First-principles data

Rb3NbTe4 (space group I-42m, tetragonal) by DFT (PBEsol) -> calculated band-gap energy 1.43 eV
theta-aluminum oxide, -0.8% biaxial strain parallel to (001) by DFT (PBE) -> calculated band-gap energy 4.53 eV; vs experiment: unstrained Al2O3 (θ, C2/m): band gap 7.4 eV
PbSiC2 (space group P-4m2, tetragonal), cell parameters taken from SnSiC2 by r2SCAN+SOC -> calculated band-gap energy 1.29 eV
In2Ga2AlN5 (space group C2221), -0.5% uniaxial strain along [010] by DFT (PBE) -> calculated band-gap energy 0.69 eV
Mg2CdZnS4 (space group Pm) by DFT (PBE) -> calculated band-gap energy 2.13 eV
GeTe (space group Cmcm) by GW (G0W0 from PBEsol) -> calculated band-gap energy 0.50 eV; vs experiment: GeTe (R3m): optical gap 0.8 eV (crystalline, approximate absorption edge, probably Burstein-shifted above the true gap)
argutite (germania), +2.25% [100]/[001] shear strain by GW (G0W0 from PBE) -> calculated band-gap energy 3.05 eV; vs experiment: unstrained GeO2 (rutile, P42/mnm): band gap 4.68 eV (10 K, optical absorption)
NbW3S3Se5 (space group Pm), +2.4% biaxial strain in the (001) plane by PBE+D3(BJ) -> calculated band-gap energy 0.00 eV
CdZrCSe (space group P3m1, trigonal), under uniaxial strain of +2% in the [0001] direction by HSE06 hybrid DFT -> calculated band-gap energy 1.53 eV
Sr2CdTeO6 (space group C2/m, monoclinic) by PBE0@PBE -> calculated band-gap energy 3.96 eV; vs experiment: Sr2CdTeO6 (P21/c): band gap 3.8 eV (powder, diffuse reflectance)
ZrSnTe (space group P4/nmm, tetragonal), cell parameters taken from ZrGeTe by HSE06 hybrid DFT -> calculated band-gap energy 0.00 eV
zirconium nitride fluoride (space group F-43m, cubic) by HSE06 hybrid DFT -> calculated band-gap energy 4.72 eV
ordered W0.5Mo0.5O3 (space group P2_1, monoclinic) by HSE06@PBE -> calculated band-gap energy 3.03 eV
KScTi2O6 (space group Amm2) by r2SCAN+D3(BJ) -> calculated band-gap energy 2.87 eV
NaCuH2O2 (space group Pccm, orthorhombic) by PBE+D3(BJ) (remark: doubtful: it relaxed to a cell whose proportions differ from the given one's by over 8%) -> calculated band-gap energy 0.17 eV
ordered Mg0.5Zn0.5O (space group P3m1, trigonal), under uniaxial strain of -1.5% in the [0001] direction by DFT (PBEsol) -> calculated band-gap energy 1.53 eV; vs experiment: Mg0.5Zn0.5O (alloy): band gap 4.5 eV (film, metastable solid solution)